How well do first-principles methods describe GdRh3B2 (P6/mmm)?

Net moment: experiment: 1.283 μB (saturation moment per atom) | calculated: r2SCAN 1.213 μB/atom; PBE 1.173 μB/atom; r2SCAN+rVV10 1.213 μB/atom
Volume: experiment: 13.11 Å³/atom (diffraction) | calculated: r2SCAN+rVV10 13.04 Å³/atom; PBE 13.36 Å³/atom; r2SCAN 13.15 Å³/atom